Task: estimate the AM05 result for CoAgCu (P3m1) (+3% shear strain between [11-20] and [0001]).
Answer: net moment 0.00 μB/atom

Task: estimate the PET-OMAD-S (machine-learned potential) result for BaO3Ta (Pm-3m, no. 221) (biaxially strained by +3% in the (111) plane).
Answer: volume 13.9 Å³/atom

Task: estimate the PBE result for ScGeSbTe4 (Cccm).
Answer: volume 31.1 Å³/atom

Q: What does MACE-MPA-0 (machine-learned potential) give for BiHf2LiO6 (Fm-3m, no. 225)?
A: The longitudinal speed of sound in a polycrystal is 5.721 km/s, the transverse speed of sound in a polycrystal is 2.923 km/s and the elastic Debye temperature is 406.7 K.

Task: estimate the r²SCAN result for palmierite-type strontium orthovanadate.
Answer: mean electron mass 2.19 m_e

Task: estimate the PET-MAD-S 1.6 (machine-learned potential) result for Al4Cu3Pt (P4/mmm, no. 123) (remark: without LO-TO splitting).
Answer: top optical phonon 374 cm-1

Task: estimate the SevenNet-l3i5 (machine-learned potential) result for Zr4GeO10 (Immm) (remark: without LO-TO splitting).
Answer: top optical phonon 655 cm-1

Q: What does HSE06 give for titanium dioxide (TiO2) (P42/nmc, no. 137) (in the HfO2 lattice)?
A: The calculated band gap is 3.27 eV.
When unstrained TiO2 (phase not stated) is measured, the band gap is 3.05 eV (above 800 K).

Task: estimate the PBE result for yttrium monotelluride (YTe) (P-6m2, no. 187).
Answer: volume 29.6 Å³/atom
In the lab, YTe (Fm-3m) shows a volume of 28.30 Å³/atom (diffraction).

Task: estimate the PBEsol result for BaTi2SnS6 (P4/mmm).
Answer: density of states within about 0.2 eV of the Fermi level 0.280 states/eV per atom

Task: estimate the revPBE result for GaInSb2 (P3m1, no. 156).
Answer: elastic constant C44 18.27 GPa

Q: What does PBE give for Al6PdZn (Pmmm, no. 47) (uniaxially strained by -2% along [100])?
A: The density of states within about 0.2 eV of the Fermi level is 0.341 states/eV per atom, the energy relative to the unstrained cell is 1.709 meV/atom and the uniaxial stress, positive in tension is -1.407 GPa.

Q: What does PBE give for Sb4Ga2PNAs4 (C222)?
A: The volume is 25.8 Å³/atom.

Q: What does MACE-MPA-0 (machine-learned potential) give for LuYN2 (P4/mmm)?
A: The energy of formation is -1.81 eV/atom.

Q: What does PBE give for C3Nb3SiTa (P3m1, no. 156) (in the Nb3VC3Si lattice)?
A: The density of states within about 0.4 eV of the Fermi level is 0.423 states/eV per atom.

Q: What does r2SCAN+D3(BJ) give for selenium (Se) (P3121, no. 152) (under uniaxial strain of +2% in the [11-20] direction, other dimensions fixed) (remark: doubtful: it relaxed to a cell whose proportions differ from the given one's by over 8%)?
A: The hole mass (harmonic mean over directions) is 0.385 m_e, the energy relative to the unstrained cell is 0.297 meV/atom and the uniaxial stress, positive in tension is 0.389 GPa.
Measurements on unstrained Se (trigonal, P3121) find a hole mass of 1.4 m_e (density-of-states).

Task: estimate the r²SCAN result for a 2D form of PbS2Se2Sn3 (remark: doubtful).
Answer: electron affinity 3.20 eV

Task: estimate the PBEsol result for FeNi2Ti2Zr (P21/m, no. 11).
Answer: density of states within about 0.4 eV of the Fermi level 0.762 states/eV per atom

Task: estimate the LDA result for Cl3Ge2Mg2N3 (R3, no. 146) (biaxially strained by +1.2% in the (10-10) plane).
Answer: calculated band gap 1.63 eV

Task: estimate the PBE result for Au7Pd (Cmmm, no. 65).
Answer: calculated band gap 0.00 eV

Q: What does PBE give for Ho2Cr15Ga2B3 (R-3m)?
A: The volume is 12.9 Å³/atom.

Q: What does PBEsol give for MgO4Zn3 (Cm, no. 8)?
A: The volume is 11.9 Å³/atom.

Q: What does LDA give for Co5Rh (Pmm2, no. 25) (in the Ru5Rh lattice)?
A: The density of states within about 0.4 eV of the Fermi level is 1.377 states/eV per atom, the spin polarisation near the Fermi level is -54.54 % and the largest spin moment on one atom is 1.883 μB.

Q: What does PBE give for Ni (Fm-3m) (-1.5% biaxial strain in the (111) plane)?
A: The net moment is 0.61 μB/atom.
Experimentally, unstrained Ni (Fm-3m) has a saturation moment per atom of 0.604 μB (extrapolated to 0 K).